- S4TeZr, point defect Te_Zr⁰ in a sheet, 36-atom cell: HISS computed maximum gap around the Fermi energy 1.960 eV, computed E_gap (HOMO-LUMO) 1.960 eV
- NaFeS2O8 (C2/m), neutral H interstitial, 36-atom cell: DD-PBE0 (remark: not the ground state) computed maximum gap around the Fermi energy 2.485 eV, computed E_gap (HOMO-LUMO) 0.856 eV, net magnetic moment of the simulation cell (spin only) 14 μ_B, maximum site-projected spin moment 4.212 μ_B
- bixbyite La2O3, point defect Mo_La (site 1 of 2), 1 in 16: DFT-HSE06 (remark: doubtful) computed maximum gap around the Fermi energy 2.373 eV [experimental value: La2O3 (C-form, Ia-3): optical gap = 5.6 eV (film, onset of strong absorption, UV absorption edge)]
- F5GaTi (C2/c, no. 15), point defect V_F⁰ (site 3 of 3), 28-atom cell: DFT-PBEsol computed maximum gap around the Fermi energy 1.806 eV, computed E_gap (HOMO-LUMO) 0.020 eV
- stannite Cu2GeHgS4, point defect O_S, 1 in 16: revPBE0 computed maximum gap around the Fermi energy 1.575 eV, computed E_gap (HOMO-LUMO) 1.575 eV [experimental value: undoped Cu2GeHgS4 (high-temperature orthorhombic, Pmn21): band gap = 1.6 eV]
- ordered Mg0.625Zn0.375O (P2/m, no. 10): HISS computed maximum gap around the Fermi energy 5.932 eV, computed E_gap (HOMO-LUMO) 5.932 eV
- Al3As4Ga3P2 (Pmm2, no. 25), point defect Si_As (next to 1 Al and 3 Ga), 6.25% Si: DFT-HSE06 (remark: doubtful: the cell isn't fully relaxed) computed maximum gap around the Fermi energy 1.642 eV, computed E_gap (HOMO-LUMO) 0.000 eV
- FrNa2S4Sb (I-42m, no. 121), point defect P_Sb, 1 in 4: r2SCAN+rVV10 computed maximum gap around the Fermi energy 2.451 eV, computed E_gap (HOMO-LUMO) 2.451 eV
- B3Ga2N5 (Cm, no. 8), point defect V_N⁰ (site 2 of 5), 30-atom cell: DD-PBE0 computed maximum gap around the Fermi energy 1.739 eV, computed E_gap (HOMO-LUMO) 1.282 eV, net magnetic moment of the simulation cell (spin only) 0.997 μ_B, maximum site-projected spin moment 0.164 μ_B
- ordered In0.25Ga0.75P0.75As0.25 (Amm2, no. 38), point defect P_In⁰, 32-atom cell: r2SCAN+D4 computed maximum gap around the Fermi energy 0.417 eV, computed E_gap (HOMO-LUMO) 0.113 eV
- beta-CSi, point defect Mg_Si, 1 in 27: DFT-HSE06 computed maximum gap around the Fermi energy 0.982 eV, computed E_gap (HOMO-LUMO) 0.000 eV, net magnetic moment of the simulation cell (spin only) 2 μ_B, maximum site-projected spin moment 0.219 μ_B [experimental value: undoped CSi (3C, F-43m): band gap = 2.3 eV (indirect)]
- ordered HfS1.5Se0.5 (P3m1, no. 156): r2SCAN+D3(BJ) computed maximum gap around the Fermi energy 0.969 eV, computed E_gap (HOMO-LUMO) 0.969 eV
- Ge6Se3SnTe4 (Cm, no. 8), point defect V_Ge⁰ (site 4 of 6), 42-atom cell: DFT (LDA) computed maximum gap around the Fermi energy 0.375 eV, computed E_gap (HOMO-LUMO) 0.000 eV
- wolframite-type MgO4W, point defect Sb_W, 1 in 4: HSEsol computed maximum gap around the Fermi energy 3.457 eV, computed E_gap (HOMO-LUMO) 0.505 eV, net magnetic moment of the simulation cell (spin only) 1 μ_B, maximum site-projected spin moment 0.360 μ_B [experimental value: undoped MgO4W (P2/c): band gap = 4.95 eV (77 K, excitation threshold of thermally stimulated luminescence)]
- B2CdGeO6 (R-3, no. 148), point defect Sb_Cd, 1 in 4: DFT-HSE06 (remark: doubtful: the k-mesh, or the interpolation on it, may be too coarse) computed maximum gap around the Fermi energy 4.443 eV
- ordered Si3.5Ge2.5C (C2, no. 5): MS0 computed maximum gap around the Fermi energy 0.967 eV, computed E_gap (HOMO-LUMO) 0.967 eV
- SeV (Cmcm, no. 63), point defect Sn_V, 1 in 16: DFT-HSE06 computed maximum gap around the Fermi energy 1.724 eV, computed E_gap (HOMO-LUMO) 1.724 eV, net magnetic moment of the simulation cell (spin only) 3 μ_B, maximum site-projected spin moment 2.653 μ_B
- breyite (CaO3Si) (P-1, no. 2), point defect Y_Ca (site 1 of 3), 1 in 6: AM05 computed maximum gap around the Fermi energy 4.701 eV, computed E_gap (HOMO-LUMO) 0.000 eV
- kesterite Cu2GeS4Zn: DFT-PBEsol computed maximum gap around the Fermi energy 0.604 eV, computed E_gap (HOMO-LUMO) 0.604 eV [experimental value: band gap = 2.07 eV (300 K, optical transmission)]
- CdMn2Br6, S substituting for Br in a sheet, 1 in 24: DFT-HSE06 computed maximum gap around the Fermi energy 2.844 eV, computed E_gap (HOMO-LUMO) 0.789 eV, net magnetic moment of the simulation cell (spin only) 39 μ_B, maximum site-projected spin moment 4.569 μ_B
- ordered Rb0.5K0.5SbS2 (C2, no. 5), point defect Ge_Sb (site 2 of 2), 1 in 8: DD-r2SCANH computed maximum gap around the Fermi energy 2.137 eV, computed E_gap (HOMO-LUMO) 2.137 eV, net magnetic moment of the simulation cell (spin only) 1 μ_B, maximum site-projected spin moment 0.241 μ_B
- ordered Sc0.5In0.25Al0.25N (R3m, no. 160): DD-PBE0 computed maximum gap around the Fermi energy 1.842 eV, computed E_gap (HOMO-LUMO) 1.842 eV
- BaCaMgTe3 (Cmcm, no. 63), point defect Ca_Mg⁰, 36-atom cell: DFT-HSE06 computed maximum gap around the Fermi energy 2.231 eV, computed E_gap (HOMO-LUMO) 2.231 eV
- AlMgNO (Pca21, no. 29), point defect Ga_Al, 6.25% Ga: DFT-HSE06 computed maximum gap around the Fermi energy 4.280 eV, computed E_gap (HOMO-LUMO) 4.280 eV